Compound; Space group; System; Functional; Remark; Result; expt.
Co2PtNi3; Amm2; -; EAM (force field); -; lowest zone-centre optic mode frequency (negative when imaginary) 83.43 1/cm; -
hexagonal Na6AsBi; P-6m2; (11-20) surface, 13.1 Å thick film; HSE06; -; calculated energy gap 0.38 eV; -
LaIrZn; -; (11-20) slab, film thickness ~11 Å; GGA-PBEsol; -; electronic density of states near the Fermi level (within about 0.2 eV) 0.462 states/eV per atom; -
Sr2Ta2O7; C2/m; (110) surface, 5.6 Å film; GW (G0W0 from r2SCAN); -; calculated minimum direct energy gap 6.585 eV; bulk Sr2Ta2O7 (Cmcm): band gap 4.6 eV
Au3Sb2; Ibam; (010) surface, 22.7 Å film; SCAN+rVV10; -; work function 4.82 eV; -
ZrVTe4; P2/m; sheet, 2 layers; r2SCAN+D3(BJ); doubtful; "electronic density of states near the Fermi level (within about 0.2 eV) 0.361 states/eV per atom; spin polarisation near the Fermi level 45.60 %"; -
monoclinic Sc2InGa2N5; C2/m; (010) surface, 9.0 Å thick film; PET-OMat-S (machine-learned potential); -; surface formation energy 0.77 J/m^2; -
tetragonal CaNbPd6; P4/mmm; neutral vacant Ca site, 32-atom simulation cell; OFR2; doubtful; electronic density of states near the Fermi level (within about 0.4 eV) 0.620 states/eV per atom; -
monoclinic InGa2Al2B3P8; P2; -; r²SCAN; -; cell volume per atom 17.4 Å³ per atom; -
cubic PoSe3; Im-3m; Ag substituting for Po, 1/16 substitution; optPBE-vdW; doubtful: the k-mesh, or the interpolation on it, may be too coarse; ΔE_sub -0.75 eV; -
cubic GdNi7O12; Im-3; Sn substituting for Ni (6-fold site), 1/14 substitution; HSE06; -; "electronic density of states near the Fermi level (within about 0.4 eV) 0.000 states/eV per atom; total magnetic moment per cell 28 Bohr magnetons; maximum spin magnetic moment on a single atom 6.952 Bohr magnetons"; -
triclinic Pd2Sn2Te7Se; P1; -; PET-MAD-S 1.6 (machine-learned potential); -; Debye temperature derived from elastic moduli 106.4 K; -
CuZn15; P-6m2; neutral O interstitial, 48-atom cell, Zn-rich; HSE06; doubtful: it includes the strain energy of another functional's geometry; E_form -0.93 eV; -
Ba2Ir2BGe2; C2/m; -; GGA-PBEsol; -; cell volume per atom 22.6 Å³ per atom; -
cubic ScHfIrCo; F-43m; -; LDA; doubtful: it includes the strain energy of another functional's geometry; formation energy -0.72 eV atom⁻¹; -
Hf2Ni2Ga; -; (101) slab, thickness ≈ 12 Å, indices referred to the ordered cell, Fe substituted for the outermost Ni; HSEsol; -; work function 3.54 eV; -